Q: What does HSE06 give for Sb4(TeO4)(PO4)3 (space group Cm, No. 8)?
A: The computed least direct gap is 2.20 eV.

Task: estimate the HSE06 result for scheelite-type thorium germanate.
Answer: computed least direct gap 6.02 eV

Q: What does r2SCAN give for Mg2VN3 (space group Cmc21, No. 36)?
A: The computed least direct gap is 2.52 eV.

Q: What does HSE06 give for Zn4O(AsO4)2 (space group P21/c, No. 14)?
A: The computed least direct gap is 3.80 eV.

Task: estimate the HSE06+D3 result for Ho(OH)2Br (space group P21/m, No. 11) (remark: 4f levels left out).
Answer: computed least direct gap 5.19 eV and computed band gap with spin-orbit coupling 5.05 eV

Q: What does HSE06 give for cubic perovskite RbPaO3?
A: The computed least direct gap is 5.23 eV and the computed band gap with spin-orbit coupling is 4.23 eV.

Q: What does HSE06 give for Sm2HgO4 (space group C2/m, No. 12) (remark: 4f levels left out)?
A: The computed least direct gap is 3.84 eV and the computed band gap with spin-orbit coupling is 3.74 eV.

Q: What does HSE06 give for Mg2Zn3Se5 (space group I-4m2, No. 119)?
A: The computed least direct gap is 2.84 eV and the computed band gap with spin-orbit coupling is 2.70 eV.

Q: What does HSE06 give for SnSb4Te7 (space group P-3m1, No. 164)?
A: The computed least direct gap is 0.26 eV and the computed band gap with spin-orbit coupling is 0.14 eV.

Task: estimate the HSE06 result for Zn2SnGeP4 (space group I-4, No. 82).
Answer: computed least direct gap 2.01 eV

Task: estimate the HSE06 result for MgCdZn2Te4 (space group I-4).
Answer: computed least direct gap 2.29 eV and computed band gap with spin-orbit coupling 1.99 eV

Task: estimate the HSE06 result for Y3InO6 (space group Ia-3, No. 206).
Answer: computed least direct gap 4.09 eV, computed band gap with spin-orbit coupling 4.04 eV, density 5.50 g/cm³ and energy above competing phases 28 meV/atom
In the lab, Y1.5In0.5O3 (alloy, Ia-3) shows a band gap of 4.7 eV (film, UV-vis transmission).